First-principles data

cubic ordered Cd0.25Zn0.75S (P-43m) / Stillinger-Weber (force field) / mean atomic volume 21.1 Å³ per atom
cubic Ca4Po3Te (Pm-3m), biaxially strained by +3.6% in the (001) plane / PBEsol / calculated band gap 1.39 eV
tetragonal In2PdNi (P4/mmm) / HSE06 / calculated band gap 0.00 eV
monoclinic Sc4SnO8 (C2/m) / r2SCAN / mh* (harmonic average over directions) 3.979 m0
rhombohedral PbSc2GeO6 (R3) / HSE06 / calculated band gap 3.52 eV
rhombohedral SrMgNBr (R-3m) / DD-PBE0 / calculated minimum direct energy gap 3.450 eV
Sr3Sc2Cu2O5Se2 (I4/mmm) / MACE-MPA-0 (machine-learned potential) / heat of formation -2.48 eV/atom
TiNbZn2 (P4/mmm) / r2SCAN-L (remark: doubtful: it includes the strain energy of another functional's geometry) / heat of formation -0.17 eV/atom
cubic V2MoRu (Fm-3m) / LDA / DOS within ~0.2 eV of EF 0.554 states/eV per atom
hexagonal SrPdO3 (P6_322) / r2SCAN+D3(BJ) / static relative permittivity 12.7
tetragonal Zr2TiMoN4 (I4/mmm) / SevenNet-0 (machine-learned potential) (remark: without LO-TO splitting) / top zone-centre optical mode 430 cm-1
tetragonal InAl2PAs2 (I-4m2), under 1 GPa / r2SCAN / volume change -1.299 %
HgZn4S4Te (R3m) / r2SCAN / mean atomic volume 22.5 Å³ per atom
tetragonal LaScPtSi2 (I-4m2) / PET-MAD-S 1.6 (machine-learned potential) / polycrystalline shear modulus in the Voigt-Reuss-Hill approximation 48.21 GPa / E_Hill 123.7 GPa / elastic stiffness c11 155.3 GPa / elastic stiffness c12 69.97 GPa / elastic stiffness c13 62.04 GPa / elastic stiffness c33 155.0 GPa
orthorhombic YScIn2N4 (Pmm2), uniaxially strained by -3% along [001] / r2SCAN / a-axis lattice constant 3.344 Å / unit cell dimension b 4.774 Å / lattice parameter c 6.352 Å / mass per unit volume 6.869 g/cc / average nearest-neighbour interatomic distance 2.285 Å / d_min(N–first shell) 2.265 Å
monoclinic La4AsPBr4 (C2/m) / HSE06+D3(BJ) / DOS within ~0.2 eV of EF 0.261 states/eV per atom
CdZn2O3 (P3m1) / RPA@r2SCAN / heat of formation -1.50 eV/atom
tetragonal CsRb2TcO4 (I-4) / LDA (remark: doubtful: it relaxed to a cell whose proportions differ from the given one's by over 8%) / mean atomic volume 20.4 Å³ per atom
SnTe (Cmcm) / r2SCAN+D3(BJ) / mass per unit volume 5.381 g/cc / average nearest-neighbour interatomic distance 2.781 Å / a-axis lattice constant 4.203 Å / unit cell dimension b 15.03 Å / lattice parameter c 4.814 Å / average nearest-neighbor distance at the 4-coordinate Sn site 2.827 Å; vs observed: SnTe (Fm-3m): density = 6.445 g/cm³ (single crystal, 300 K)
orthorhombic InGa3PAs3 (Amm2) / SevenNet-0 (machine-learned potential) / heat of formation -0.30 eV/atom
tetragonal ordered InP0.2As0.8 (I-4m2), biaxially strained by +1.2% in the (001) plane / SOGGA11 / mean atomic volume 28.6 Å³ per atom
Mg4TaNbN6 (Cm) / r2SCAN / conduction-band effective mass 0.92 m0
triclinic NbSe2IBr (P-1) / HSE06+D3(BJ) (remark: without LO-TO splitting) / top zone-centre optical mode 359 cm-1
Ga6NP4As (R3) / GFN1-xTB (tight binding) / bulk modulus K 68 GPa
monoclinic MnFe2S4 (C2/m) / PBEsol (remark: doubtful) / DOS within ~0.4 eV of EF 0.771 states/eV per atom
rhombohedral ordered Sn0.4Ge0.2Si0.4 (R-3m) / GFN1-xTB (tight binding) / mean atomic volume 26.2 Å³ per atom
tetragonal BaMgPtGe2 (I-4m2) / r2SCAN / bulk resistivity × MFP, c direction 23.52 10⁻¹⁶ Ω m²
YTa3Al8 (R3m) / PBEsol (remark: without LO-TO splitting) / top zone-centre optical mode 527 cm-1
cubic LiTaRuSi (F-43m) / DD-r2SCANH / calculated band gap 0.95 eV
orthorhombic Al3Ni2 (Immm) / PET-MAD-S 1.6 (machine-learned potential) / mean atomic volume 13.0 Å³ per atom
tetragonal W2Mn3CoGa2 (I4mm) / r2SCAN / S-wave velocity of the polycrystalline material 3.229 km/s / ΘD (elastic) 460.8 K
Rh2O3(II)-type In2O3, biaxially strained by +1.5% in the (010) plane / HSE06 / mean atomic volume 12.5 Å³ per atom; vs observed: unstrained In2O3 (R-3c): volume = 12.61 Å³/atom (diffraction)